{"compound": "ordered Sn0.1Ge0.9", "space_group": "Cm", "system": "point defect P_Ge (site 8 of 9), 1 out of 27", "method": "DFT-PBEsol", "density of states N(E) averaged over approximately E_F ± 0.4 eV [states/eV per atom]": 0.152}
{"compound": "WMoCSi", "space_group": "Pmm2", "system": "under +0.5% of biaxial strain in the (100) plane (on the ordered crystal's own axes)", "method": "DFT-PBE", "unit cell dimension a [angstrom]": 2.934, "lattice constant b [angstrom]": 3.075, "c-axis lattice parameter [angstrom]": 5.801}
{"compound": "Ga2AlN3", "space_group": "P3m1", "system": "C substituting for N (next to 4 Ga), under +4.5% of biaxial strain in the (0001) plane ({111} on the underlying cubic axes), 1 in 12", "method": "DFT-PBEsol", "unit cell dimension a [angstrom]": 3.294, "c-axis lattice parameter [angstrom]": 7.619, "mean dopant–neighbour distance over the 4 closest atoms [angstrom]": 1.994, "lattice volume change on a per-atom basis [%]": 0.480}
{"compound": "Mn3Si", "space_group": "Fm-3m", "method": "DFT-PBEsol", "remark": "doubtful", "atomic volume [Å^3/atom]": 11, "experimental value": "volume 11.67 Å³/atom (diffraction)"}
{"compound": "ordered ZnS0.5Se0.5(11-20) surface", "space_group": "P3m1", "system": "3.8 Å thick film", "method": "DFT (LDA)", "calculated E_g (direct) [eV]": 2.760}
{"compound": "Ge3Ni4Pt4Si5", "space_group": "Pm", "system": "point defect Cu_Ni (next to 4 Pt and 6 Si), 1 out of 8", "method": "DFT-PBE", "density of states N(E) averaged over approximately E_F ± 0.4 eV [states/eV per atom]": 0.294}
{"compound": "SnCuO2", "space_group": "P4mm", "system": "In substituting for Cu, 1 in 8", "method": "MACE-MPA-0 (machine-learned potential)", "remark": "doubtful: it includes the strain energy of another functional's geometry", "substitution energy E_sub [eV]": -1.6}
{"compound": "SnPbSi2Ge4", "space_group": "Pm", "method": "DFT (r2SCAN)", "highest zone-center phonon frequency of the computed cell [1/cm]": 379.3, "mixing energy relative to SnSi3Ge4 and SnPb3Ge4 in the Amm2 structure [meV per atom]": 53.31}
{"compound": "Al3Sn", "space_group": "I4/mmm", "system": "point defect V_Sn⁰, 32-atom supercell, Al-rich conditions", "method": "PBE+D3(BJ)", "remark": "doubtful: it includes the strain energy of another functional's geometry", "energy of formation [eV]": 0.7}
{"compound": "SSeTa", "space_group": "P63mc", "system": "isolated sheet, 2-layer", "method": "PBE+D3(BJ)", "cleavage energy E_cl [J/m2]": 0.6}
{"compound": "SnPtS2Se2", "space_group": "P2/m", "system": "sheet, 2 layers", "method": "HSE06@PBE", "calculated E_g (direct) [eV]": 1.530}
{"compound": "stishovite (SiO2)", "space_group": "P42/mnm", "system": "Nb substituting for Si, 1 in 8", "method": "mBJ", "net spin magnetisation per cell [μB]": 1, "maximum local spin moment [μB]": 0.847}